Computed values

| Formula | Symmetry | Functional | Cell volume per atom [Å^3/atom] | measured |
|---|---|---|---|---|
| AlSb (aluminium antimonide) | F-43m, No. 216 | SevenNet-0 (machine-learned potential) | 30.2 | volume = 28.86 Å³/atom (diffraction) |